PBEsol, at the ground state's structure predicts that CaSbF5 (No. 9) has an estimated depth of Ce³⁺'s 5d level below the conduction band of 0.80 eV.
r²SCAN gives ZnRbP (No. 194) a volume of 26.1 Å³/atom.
r²SCAN predicts that the (001) surface of SnSrLi2Te4 (No. 121) has a surface energy of 0.33 J/m2.
r²SCAN gives the (11-20) surface of Bi6SbO12 (No. 148) a surface energy of 0.19 J/m2.
r²SCAN gives NaV3O8 (P21/m) a shear modulus of 36 GPa and a Young's modulus of 88 GPa.
r2SCAN+rVV10 predicts that Mg4NiRh (P6222) has a calculated band gap of 0.00 eV.
r2SCANh predicts that Cd15Mg8SrS24 (No. 1) has an energy of formation of -1.17 eV/atom.
r2SCAN+rVV10 predicts that KLuTe2 (R-3m) has a volume of 33.7 Å³/atom.
HSE06 predicts that Si24Se47S (No. 1) has a calculated band gap of 2.44 eV.
r²SCAN predicts that CaMg3Ag2 (P6/mmm) has a volume of 22.9 Å³/atom.
r²SCAN gives the (001) surface of DyNiGe2 (Cmcm) (no spin) a work function of 4.14 eV.
r²SCAN gives Mn2CrB4 (No. 71) a net moment of 0.50 μB/atom.
HSE06 predicts that α-Sb2Te3 has a calculated least direct gap of 0.26 eV.
r2SCAN+rVV10 gives Hf2CuTlSe5 (No. 63) a net moment of 0.00 μB/atom.
the study of adsorption in HSE06 (starting from r2SCAN's structures) predicts that the (11-20) surface of AlMgLa3S7 (No. 173) has an adsorption energy of CO by HSE06 of -0.33 eV.
r²SCAN gives CrSi23O48 (No. 1) a volume of 23.5 Å³/atom.
r2SCANh predicts that PbSnTe2 (P4/mmm) has an energy of formation of -0.38 eV/atom.
r²SCAN predicts that VHfGe (No. 139) has a largest atomic moment of 1.13 μB, a magnetisation of 0.00 T, a size of the spin polarisation at Fermi level of 0.00 % and a lead of parallel spins over the best other order of -32 meV per magnetic atom.
r²SCAN gives Cu72AgSi23 (P-6m2) a net moment of 0.00 μB/atom.
r²SCAN gives the (100) surface of GaIrEr (No. 62) a surface energy of 1.49 J/m2.
r²SCAN gives AlLa2Ge2 (No. 71) a largest atomic moment of 0.11 μB, a magnetisation of 0.06 T, a size of the spin polarisation at Fermi level of 13 % and a lead of parallel spins over the best other order of 10 meV per magnetic atom.
r2SCAN+rVV10 predicts that PtSbTe (No. 198) has a density of 10.40 g/cm³, a cohesive energy of 4.24 eV/atom and a states at Fermi level of 0.43 per eV per atom.
r²SCAN predicts that Ru4Nb3Mg (No. 139) has a net moment of 0.00 μB/atom.
r²SCAN predicts that fergusonite TaYO4 (No. 15) has an electronic permittivity by r2SCAN of 4.30.
r2SCAN+rVV10 predicts that PbCaTe2 (No. 166) has a volume of 33.5 Å³/atom.
r²SCAN gives the (001) surface of CuAlSnS4 (P4122) (remark: may be polar) a surface energy of 0.57 J/m2.
r²SCAN gives C4H4N8 (No. 14) a volume of 10.9 Å³/atom. As measured, it has a volume of 10.52 Å³/atom (293 K, diffraction).
r²SCAN gives the (011) surface of Ti2AlO5 (No. 63) a surface energy of 1.03 J/m2.
HSE06+D3 gives Ge(CH5PO3N2)3(HPO3)(NH2)2 (P1) a calculated band gap of 5.08 eV.
r2SCAN+rVV10 gives a neutral missing Sb atom in arsenopyrite-type RuSbS a change of the net moment by a vacancy of 0.96 μB.
r2SCAN+rVV10 predicts that K2GeTe4 (No. 14) has a volume of 36.8 Å³/atom. Experiment gives it a volume of 37.42 Å³/atom (diffraction).
r²SCAN gives Zn5Pt2Sr5 (No. 12) a density of 5.86 g/cm³, an energy above competing phases of 42 meV/atom, a cohesive energy of 2.78 eV/atom and a states at Fermi level of 0.58 per eV per atom.